Task: estimate the r2SCAN+U result for Cs2TlMoF6 (Fm-3m).
Answer: gap slope with pressure 72.9 meV/GPa, calculated gap slope with log volume -2.82 eV, calculated least direct gap slope with log volume -2.92 eV, log moment slope with log volume 0.01 and hydrostatic bulk modulus 38.7 GPa

Task: estimate the r2SCAN+rVV10 result for Ba<sub>8</sub>P<sub>4</sub>OF<sub>2</sub> (I4/mmm).
Answer: gap slope with pressure -24.3 meV/GPa, calculated gap slope with log volume 1.14 eV, calculated least direct gap slope with log volume 1.14 eV and hydrostatic bulk modulus 46.9 GPa

Q: What does r²SCAN give for Ba<sub>2</sub>WO<sub>5</sub> (Pnma)?
A: The gap slope with pressure is 5.8 meV/GPa, the calculated gap slope with log volume is -0.52 eV, the calculated least direct gap slope with log volume is -0.85 eV and the hydrostatic bulk modulus is 89.1 GPa.

Task: estimate the r²SCAN result for vacancy-ordered double perovskite potassium hexachloropalladate(IV).
Answer: gap slope with pressure -103 meV/GPa, calculated gap slope with log volume 1.83 eV, calculated least direct gap slope with log volume 1.77 eV and hydrostatic bulk modulus 17.7 GPa

Q: What does r2SCAN+rVV10 give for Sr2ZnBiAs (P21/m)?
A: The gap slope with pressure is 65.9 meV/GPa, the calculated gap slope with log volume is -2.14 eV, the calculated least direct gap slope with log volume is -2.14 eV and the hydrostatic bulk modulus is 32.5 GPa.

Q: What does r2SCAN+U+rVV10 give for Tl<sub>2</sub>MoBr<sub>6</sub> (I4/m)?
A: The gap slope with pressure is -121 meV/GPa, the calculated gap slope with log volume is 2.66 eV, the calculated least direct gap slope with log volume is 1.86 eV, the log moment slope with log volume is 0.05 and the hydrostatic bulk modulus is 22.0 GPa.

Q: What does r2SCAN+rVV10 give for RbBS2 (R-3c)?
A: The gap slope with pressure is -42.3 meV/GPa, the calculated gap slope with log volume is 0.75 eV, the calculated least direct gap slope with log volume is 0.75 eV and the hydrostatic bulk modulus is 17.6 GPa.

Q: What does r²SCAN give for Sb<sub>2</sub>O(SO<sub>4</sub>)(TeO<sub>3</sub>) (P-1)?
A: The gap slope with pressure is -24.3 meV/GPa, the calculated gap slope with log volume is 0.90 eV and the hydrostatic bulk modulus is 37.0 GPa.

Q: What does r²SCAN give for BaNbO(IO<sub>3</sub>)<sub>5</sub> (Cc)?
A: The gap slope with pressure is -25.6 meV/GPa, the calculated gap slope with log volume is 0.82 eV, the calculated least direct gap slope with log volume is 0.56 eV and the hydrostatic bulk modulus is 32.0 GPa.

Task: estimate the r2SCAN+rVV10 result for DyAgTe2 (P-421m) (remark: 4f levels left out).
Answer: gap slope with pressure -27.2 meV/GPa, calculated gap slope with log volume 1.31 eV, calculated least direct gap slope with log volume 1.07 eV and hydrostatic bulk modulus 48.1 GPa

Task: estimate the r2SCAN+rVV10 result for lead bromide iodide (Pnma).
Answer: gap slope with pressure -89.2 meV/GPa, calculated gap slope with log volume 1.68 eV and hydrostatic bulk modulus 18.8 GPa

Task: estimate the r²SCAN result for MgInF<sub>3</sub> (Pm-3m).
Answer: gap slope with pressure -26.8 meV/GPa, calculated gap slope with log volume 2.10 eV, calculated least direct gap slope with log volume 1.48 eV and hydrostatic bulk modulus 78.3 GPa

Q: What does r²SCAN give for CsNO3 (P31)?
A: The gap slope with pressure is 16.7 meV/GPa, the calculated gap slope with log volume is -0.35 eV, the calculated least direct gap slope with log volume is -0.39 eV and the hydrostatic bulk modulus is 20.7 GPa.
Experiment gives CsNO3 (P31) a bulk modulus of 19.2 GPa.

Task: estimate the r2SCAN+rVV10 result for C<sub>4</sub>H<sub>2</sub>KN<sub>3</sub>O (P2<sub>1</sub>/c).
Answer: gap slope with pressure -45.1 meV/GPa, calculated gap slope with log volume 0.89 eV, calculated least direct gap slope with log volume 0.85 eV and hydrostatic bulk modulus 19.6 GPa

Q: What does r²SCAN give for SrCrO4 (I41/amd)?
A: The gap slope with pressure is -7.1 meV/GPa, the calculated gap slope with log volume is 0.46 eV, the calculated least direct gap slope with log volume is 0.46 eV and the hydrostatic bulk modulus is 65.4 GPa.
When SrCrO4 (P21/c) is measured, the pressure slope of the gap is 17 meV/GPa (give or take 5, of the indirect edge, by optical absorption, on a single crystal).

Q: What does r²SCAN give for Sr<sub>2</sub>BiScO<sub>6</sub> (P2<sub>1</sub>/c)?
A: The gap slope with pressure is 49.4 meV/GPa, the calculated gap slope with log volume is -6.98 eV, the calculated least direct gap slope with log volume is -6.95 eV and the hydrostatic bulk modulus is 141 GPa.